DFT results

crystal, symmetry, case, functional, remark, result, observed
La4Al2O, I4/mmm, "[110], [001] shear strain component = +3.6%", HSE, -, density of states within about 0.2 eV of the Fermi level 0.518 states/eV per atom; energy relative to the unstrained cell 2.064 meV/atom; shear stress 0.605 GPa, -
SrCuSF, P4/nmm, -, LDA, -, mean electron effective mass 0.31 electron masses, -
Ba4CuAgAu2O8, I4/mmm, at 10 GPa, vdW-DF, "doubtful: the average over energy may be far from the value at the Fermi level itself, and can even change the other way", density of states within about 0.4 eV of the Fermi level 0.594 states/eV per atom, -
YRu2AsP, I4mm, -, GGA-PBEsol, -, lowest optical phonon at the zone centre (negative if imaginary) 99.57 cm⁻¹, -
MnFe3PtNi, Pmm2, -, PET-OMat-S (machine-learned potential), -, volume 12 Å³ per atom, -
Ag2Sb2MnSe6, C2, "C2 ordering, 44% unlike pairs", EV93, -, net magnetic moment 0.3 μB per atom, -
alpha-titanium, -, -, GGA-PBEsol, without LO-TO splitting, highest zone-center phonon frequency 193 cm⁻¹, -
C7H5P, Pc, at 0.5 GPa, rVV10, -, computed band gap 2.5 eV, -
L12 PuAl3, -, -, PBEsol+SOC, -, "density of states within about 0.4 eV of the Fermi level 1.084 states/eV per atom; largest spin moment on one atom 4.692 μB; largest orbital moment on one atom, in size 1.924 μB", -
RbInBiH, P3m1, -, MACE-MPA-0 (machine-learned potential), without LO-TO splitting, highest zone-center phonon frequency 1336 cm⁻¹, -
CsB3S5, P1, -, HSE, doubtful, hole mass (harmonic mean over directions) 2.264 m_e, -
ScFeSi, Pnma, -, PET-OMat-S (machine-learned potential), -, formation energy -0.7 eV per atom, -
ordered Cd0.375Zn0.625S0.75Te0.25, P3m1, -1.6% equibiaxial strain in (0001), r²SCAN, -, "energy relative to the unstrained cell 4.395 meV/atom; mean in-plane stress, positive in tension -1.878 GPa", -
PbCrF6, R-3m, -, BEEF-vdW, -, density of states within about 0.2 eV of the Fermi level 0.802 states/eV per atom; spin polarisation near the Fermi level 100 %; largest spin moment on one atom 1.967 μB, -
CrTi2NbN4, Cm, spin spiral with a rotation angle of 120°, BLYP, -, density of states within about 0.4 eV of the Fermi level 0.476 states/eV per atom; largest spin moment on one atom 2.162 μB, -
Sr2RuMnO6, P4/mcc, -, r²SCAN, -, formation energy -2.3 eV per atom, -
Sc3TiPd4, I4/mmm, -1% biaxial strain in the (001) plane, GGA-PBEsol, -, "density of states within about 0.2 eV of the Fermi level 0.939 states/eV per atom; energy relative to the unstrained cell 1.430 meV/atom; mean in-plane stress, positive in tension -1.137 GPa", -
CuSnZn2O4, Imm2, -, rev-vdW-DF2, -, longest distance from O to its first shell of neighbours 2.230 Å, -
Mo2Ga2C, P63/mmc, -, PET-OMAD-S (machine-learned potential), -, formation energy -0.2 eV per atom, -
VCo2, Immm, -, GGA-PBEsol, -, density of states within about 0.2 eV of the Fermi level 1.405 states/eV per atom; mean Fermi velocity 2.420 10⁵ m/s; spin polarisation near the Fermi level -36.42 %; shear modulus (Hill average) 94.78 GPa; Young's modulus (Hill average) 251.3 GPa; largest spin moment on one atom 0.808 μB, -
ordered NbGa0.5Al1.5, R-3m, -, r²SCAN, doubtful, density of states within about 0.2 eV of the Fermi level 0.568 states/eV per atom, -
ordered Cd0.6Hg0.4Se, Imm2, -, BEEF-vdW, -, formation energy -0.4 eV per atom, -
Mg3Zn3S4Se2, P3m1, -, HSE, -, mean electron effective mass 0.21 electron masses, -
BiSbO4, Cmc21, -, MACE-MPA-0+D3(BJ) (machine-learned potential), without LO-TO splitting, highest zone-center phonon frequency 782 cm⁻¹, "BiSbO4 (C2/c): highest zone-centre phonon = 783 cm⁻¹ (powder, Raman)"
C38H22, P21/c, at a pressure of 0.5 GPa, HSE06+D3(BJ), doubtful, mean electron effective mass 2.87 electron masses, -
ordered In2Ga0.5Al0.5Pd, P-6m2, -, PET-OMat-S (machine-learned potential), -, lowest optical phonon at the zone centre (negative if imaginary) -54.83 cm⁻¹, -
MnCo2Al2Ga2, Fmm2, -, PET-OMat-S (machine-learned potential), -, highest zone-centre vibration of the computed cell 384.7 cm⁻¹; energy relative to the P4mm order -2.029 meV/atom, -
Ag2FeSnS4, Fmm2, +1% equibiaxial strain in (001), GGA-PBEsol, -, lattice constant a 7.837 Å; lattice constant b 7.837 Å; lattice constant c 11.43 Å; density 4.905 g/cm³; mean distance to the nearest neighbour 2.341 Å; shortest distance from Fe to its first shell of neighbours 2.254 Å, "unstrained Ag2FeSnS4 (hocartite, tetragonal, I-42m): density = 4.77 g/cm³"
C12H9NOS2, P21/c, at 1 GPa, rVV10, doubtful: the cell isn't fully relaxed, mean electron effective mass 3.36 electron masses, -
BaNa2GeSSe3, Cm, "+2% biaxial strain in the (001) plane, other dimensions held", HSE, -, computed band gap 2.8 eV, -
ordered In0.75Ga0.25P0.75Sb0.25, Cm, -, PET-OMAD-S (machine-learned potential), without LO-TO splitting, highest zone-center phonon frequency 338 cm⁻¹, -
Ba2GaO3Br, P4/nmm, -, HSE, -, lattice constant a 4.019 Å; lattice constant c 16.79 Å; density 5.785 g/cm³; mean distance to the nearest neighbour 2.350 Å; shortest distance from Ba to its first shell of neighbours 2.696 Å; longest distance from Ba to its first shell of neighbours 2.854 Å, -